Calculated properties

Measurements on Zr3O (P6322) find a = 5.617, c = 5.185 Å (powder, doped, neutron diffraction). According to DFT (PBEsol), Zr3O (space group P6322) (-1.5% uniaxial strain along [11-20]) has a lattice parameter c of 5.177 angstrom, a mass density of 6.931 g/cm³, an average nearest-neighbor distance ⟨dNN⟩ of 2.238 angstrom, a minimum first-shell distance around Zr of 2.232 angstrom, a first-shell Zr bond distance (max.) of 2.259 angstrom and a mean transverse normal strain of 0.530 %.

At the r²SCAN+rVV10 level, V2TaNbO8 (space group Pm) (spins ferromagnetic) shows a net spin moment of 0.3 μ_B/atom.

At the DFT (PBE) level, ordered Sn1.5Ge0.5SiN4 (space group #6) (-1.5% uniaxial strain along [010]) (remark: doubtful) shows a harmonic mean of the directional hole effective masses of 1.485 mₑ.

At the DFT (PBEsol) level, Ru8N5 (space group #123) shows a near-Fermi-level density of states (DOS, window half-width ≈ 0.4 eV) of 1.164 states/eV per atom.

As measured, YNi (Pnma) has a = 7.12 Å (single crystal, single-crystal rotation and Weissenberg X-ray photographs, on the paper's own axes). At the DFT (PBEsol) level, FeB-type YNi (space group #62) shows a lattice constant a of 7.044 angstrom, a b of 4.065 angstrom, a lattice parameter c of 5.402 angstrom, a mass density of 6.338 g/cm³ and an average nearest-neighbor distance ⟨dNN⟩ of 2.658 angstrom.

At the PET-OMat-S (machine-learned potential) level, InGaAlAs3 (space group #156) shows a formation energy per atom of -0.3 eV/atom.

At the DFT (PBEsol) level, γ-Nb4N3 (space group I4/mmm) (-3.6% biaxial strain in the (001) plane, other dimensions held) shows a near-Fermi-level density of states (DOS, window half-width ≈ 0.2 eV) of 0.371 states/eV per atom, an E_strained − E_unstrained of 85.14 meV per atom and a mean in-plane normal stress in the tension-positive convention of -35.67 GPa.

According to r2SCAN meta-GGA, a sheet of ZrSn2S3Se3 (on the lattice of TiSn2S3Se3) (remark: doubtful) has an electron affinity (EA) of 5.6 eV.